Computed values

Formula & Space group & Case & Theory & Remark & Result & measured \\
\hline
Cd4Pd2GaAl & P-6m2 & - & DFT-PBEsol & - & lowest Γ-point phonon frequency excluding acoustic modes (imaginary reported as negative) 65.48 1/cm; phonon-limited basal-plane resistivity at 300 K 6.415 μΩ-cm; 300 K lattice-scattering resistivity along c 19.29 μΩ-cm; electron-phonon coupling parameter 0.268; electron MFP at 300 K 17.30 nm & - \\
Mg2ZnO3 & P-6m2 & - & DFT-PBEsol & - & lowest Γ-point phonon frequency excluding acoustic modes (imaginary reported as negative) 105.0 1/cm; κ_l,avg (300 K) 25.09 W m-1 K-1; basal-plane (⊥ c) lattice thermal conductivity at T = 300 K 23.28 W m-1 K-1; c-axis κ_lat at 300 K 28.71 W m-1 K-1; κ_l,avg (300 K, no isotope scattering) 25.91 W m-1 K-1 & - \\
orthorhombic perovskite potassium niobate & - & (010) in-plane biaxial strain of -0.8% & r²SCAN+D3(BJ)-ATM & without LO-TO splitting & top zone-centre optical mode 597 1/cm & unstrained KNbO3 (orthorhombic perovskite, Amm2): highest zone-centre phonon 602 cm⁻¹ (ceramic, 300 K, Raman scattering) \\
K3AgZn2Se4 & Cm & - & PET-MAD-S 1.6 (machine-learned potential) & - & lowest Γ-point phonon frequency excluding acoustic modes (imaginary reported as negative) 35.04 1/cm & - \\